DFT results

| Compound | Space group | System | measured | Theory | Remark | Theoretical Eg [eV] |
|---|---|---|---|---|---|---|
| NbCo2 | I41/amd | - | NbCo2 (MgCu2 type, Fd-3m): band gap = 0 eV (a metal, no gap) | r²SCAN | - | 0.00 |
| 1T-SnS2 | - | 2D form, 4 layers | SnS2 (P-3m1): band gap = 2.27 eV (monolayer) | HSE06@PBE | - | 2.36 |
| ordered Hf0.5Ti0.5O2(0 1 0) surface | P21/m | 5.8 Å film | Hf0.5Ti0.5O2 (orthorhombic, Pbcn): optical gap = 3.42 eV (film, annealed, indirect allowed transition, XPS Hf:Ti 0.38:0.62, optical absorption) | HSEsol | - | 5.76 |
| CdI2-type MgI2 | P-3m1 | - | - | HSE06@PBE | - | 4.39 |
| MgAlPO5 | P21/c | - | - | r²SCAN | - | 5.88 |
| CdHgSSe | P3m1 | (11-20) surface, 6.4 Å film | - | GGA-PBEsol | - | 1.52 |
| ordered GaTe0.5S0.5 | - | 2D form | - | r²SCAN | - | 1.90 |
| ordered Si0.5Ge0.25Sn0.25(11-20) surface | P3m1 | 6.1 Å film, hydrogen-capped | - | GGA-PBEsol | - | 1.76 |
| Pb3S2Se(11-20) surface | P-3m1 | 6.3 Å film | - | BLYP | - | 0.00 |
| Rb2SnF6 | P-3m1 | (10-10) surface, 5.4 Å film | - | DFT-LDA | - | 5.10 |
| CaF2 | - | (111) film, about 13 Å thick, with Br for the outermost F | - | HSE06@PBE | - | 5.41 |
| Bi2S3 | C2/m | - | Bi2S3 (Pnma): band gap = 1.3 eV (direct) | HSE06@PBE | - | 1.36 |
| ordered Hf0.5Zr0.5O2 | Pban | - | - | AM05 | - | 4.21 |
| ScGe2SbSe5 | P3m1 | sheet, 2 layers | - | optB88-vdW | - | 0.00 |
| BiNbS2Se2 | Pm | - | - | r2SCAN+rVV10 | - | 0.23 |
| WSiGe | P3212 | - | - | GGA-PBEsol | - | 0.00 |
| GeSb2S2Te2 | R3m | sheet, 2 layers | - | optB88-vdW | - | 0.00 |
| LiAgO | I4/mmm | - | - | GGA-PBEsol | - | 1.10 |
| α-CsHF2 | I4/mcm | - | - | DFT-LDA | - | 6.32 |
| ordered GeSe0.5Te0.5 | P21/m | 2D form, 2 layers | - | LDA+SOC | doubtful: the cells may differ in a second way, such as a distortion that only some of them made, so their differences needn't come from the stated change | 0.35 |
| NiCuAl2 | Imm2 | - | - | GGA-PBEsol | - | 0.00 |
| ScHO2 | Cmc21 | 2D form, 1 layer | - | rev-vdW-DF2 | - | 3.76 |
| Ga5P3As2 | R3m | (11-20) surface, 4.0 Å film | bulk GaAs0.4P0.6 (alloy, F-43m): band gap = 2.1 eV (300 K) | PBE0 | - | 3.15 |
| Li2TaNbO6(11-20) surface | R-3 | 5.2 Å film | - | HSE06@PBE | doubtful: the cells may differ in a second way, such as a distortion that only some of them made, so their differences needn't come from the stated change | 5.57 |
| InGaAlAs3(11-20) surface | P3m1 | 6.2 Å film | - | r2SCAN+rVV10 | - | 0.55 |
| Al12As9Sb2P | Pm | - | - | HSE | - | 1.90 |
| CuAu-ordered Ga0.5Al0.5As | - | - | - | GW (G₀W₀@PBE) | - | 1.56 |
| CaAu2O4 | I41/a | - | - | HSE06@PBE | - | 3.27 |
| SnGeS2Te2 | - | 2D form | - | HSE | - | 0.00 |
| Ge4SnSiN8 | R3m | - | - | HSE | - | 2.67 |
| InTe | - | (001) surface slab, about 9 Å thick | - | RPBE | - | 0.00 |
| GeBiSbTe4 | R3m | 2D form, 1 layer | bulk GeBiSbTe4 (trigonal, R-3m): band gap = 0.2 eV | r2SCAN+rVV10 | - | 1.02 |